Calculations on PdNiIn3 (space group P3m1) with revPBE yield a mean density of states in a window of roughly ±0.2 eV centred on EF of 0.305 states/eV per atom.

With DFT (r2SCAN), we obtain for the (010) face of Pb3GeSn2 (space group Imm2) (film thickness 7.0 Å) a mean density of states in a window of roughly ±0.2 eV centred on EF of 0.550 states/eV per atom.

With DFT (PBEsol), we obtain for FeCo2 (space group I4/mmm) a mean density of states in a window of roughly ±0.2 eV centred on EF of 0.759 states/eV per atom, a Fermi velocity averaged over the Fermi surface of 3.897 10⁵ m/s, a spin polarisation of the electronic states near the Fermi level of -51.07 % and a maximum local spin moment of 2.558 μ_B.

With DFT (LDA), we obtain for the (110) face of L10 PdHg (film thickness 10.6 Å) a mean density of states in a window of roughly ±0.2 eV centred on EF of 0.348 states/eV per atom.

With WC, we obtain for FePt (space group R-3m) a mean density of states in a window of roughly ±0.2 eV centred on EF of 0.767 states/eV per atom, a Fermi velocity averaged over the Fermi surface of 4.411 10⁵ m/s, a spin polarisation of the electronic states near the Fermi level of -53.49 % and a maximum local spin moment of 2.876 μ_B. In the lab, FePt (P4/mmm) shows an ordered moment of 2.8 μB (for Fe).

Calculations on a (001)-oriented slab of Ti2Ag (~12 Å thick) with DFT (r2SCAN) yield a mean density of states in a window of roughly ±0.2 eV centred on EF of 1.455 states/eV per atom.

Calculations on the (110) face of Au (gold) (film thickness 13.3 Å) with DFT (PBE) yield a mean density of states in a window of roughly ±0.2 eV centred on EF of 0.277 states/eV per atom.

With RPBE, we obtain for LiAg2 (space group P-3m1) a mean density of states in a window of roughly ±0.2 eV centred on EF of 0.299 states/eV per atom and a Fermi velocity averaged over the Fermi surface of 10.86 10⁵ m/s.